Q: What does DFT-PBEsol give for AlAsIn3P3 (P3m1) (+1.5% uniaxial deformation along [0001])?
A: The V/N is 25 Å³/atom.

Task: estimate the PET-MAD-S 1.6 (machine-learned potential) result for GePd3Y (P4mm) (under biaxial strain of +1% in the (001) plane).
Answer: V/N 19 Å³/atom

Q: What does DFT (LDA) give for monoclinic ZrO2 (P21/c)?
A: The V/N is 11 Å³/atom.
In experiments on it, the volume is 11.72 Å³/atom (diffraction).

Task: estimate the PET-OMat-S (machine-learned potential) result for magnesium scandium sulfide (Fd-3m).
Answer: V/N 22 Å³/atom
Experimentally, MgSc2S4 (Fd-3m) has a volume of 21.43 Å³/atom (diffraction).

Task: estimate the DFT-PBE result for LaLuAl2O6 (Pmma) (Pmma order with 67% unlike pairs).
Answer: V/N 11 Å³/atom

Q: What does DFT (LDA) give for Sn2PtS4Se2 (P3m1) (at 1 GPa)?
A: The V/N is 20 Å³/atom.

Q: What does MACE-MPA-0 (machine-learned potential) give for Al2LaO6Y (P4/mmm) (pressurized to 5 GPa)?
A: The V/N is 10 Å³/atom.

Q: What does revTPSS give for WC-type niobium(III) nitride?
A: The V/N is 11 Å³/atom.
As measured, it has a volume of 10.44 Å³/atom (diffraction).

Q: What does PET-OMAD-S (machine-learned potential) give for Ge5Si4Sn (Imm2) (under biaxial strain of -1% in the (001) plane)?
A: The V/N is 22 Å³/atom.

Q: What does PET-OMat-S (machine-learned potential) give for NaNi4ScSi2 (P-6m2)?
A: The V/N is 15 Å³/atom.

Task: estimate the DFT-PBEsol result for GeLi2PbS4 (I-4) (under biaxial strain of -3% in the (001) plane).
Answer: V/N 23 Å³/atom

Q: What does PET-MAD-S 1.6 (machine-learned potential) give for AuZn2 (I4/mmm) (+2.25% uniaxial strain along [110])?
A: The V/N is 15 Å³/atom.

Q: What does MACE-MPA-0+D3(BJ) (machine-learned potential) give for SeTe3W2 (P3m1)?
A: The V/N is 23 Å³/atom.

Task: estimate the PET-MAD-S 1.6 (machine-learned potential) result for LaPt2Si (R-3m) (+2% uniaxial deformation along [11-20]).
Answer: V/N 20 Å³/atom

Task: estimate the WC result for β′-AgZn.
Answer: V/N 15 Å³/atom
Measurements on AgZn (Pm-3m) find a volume of 15.72 Å³/atom (diffraction).

Task: estimate the CHGNet 0.3.0+D3(BJ) (machine-learned potential) result for InSe (R3m) (-0.75% biaxial strain in the (0001) plane).
Answer: V/N 29 Å³/atom

Q: What does DFT-PBE give for MnNi6Pt (P4/mmm)?
A: The V/N is 12 Å³/atom.

Q: What does PET-OMat-S (machine-learned potential) give for Co7NiSi8 (R3) (under biaxial strain of -0.75% in the (0001) plane)?
A: The V/N is 11 Å³/atom.

Q: What does SevenNet-0 (machine-learned potential) give for LiMn2S4 (Fd-3m) (-0.75% uniaxial strain along [110])?
A: The V/N is 17 Å³/atom.

Task: estimate the SevenNet-l3i5 (machine-learned potential) result for O8RuTa2Ti (P2/m).
Answer: V/N 12 Å³/atom

Q: What does DFT-PBEsol give for rock-salt ZrC (Fm-3m) (at 10 GPa)?
A: The V/N is 12 Å³/atom.
Experimentally, ZrC (Fm-3m) at ambient pressure has a volume of 12.98 Å³/atom (298 K, diffraction).

Task: estimate the DFT-PBE result for GePb5Si2 (Cm).
Answer: V/N 35 Å³/atom

Task: estimate the SevenNet-l3i5 (machine-learned potential) result for Cd2Zn3O5 (Imm2).
Answer: V/N 14 Å³/atom

Q: What does DFT-PBEsol give for AgAu3Cu4Sn4 (Amm2)?
A: The V/N is 18 Å³/atom.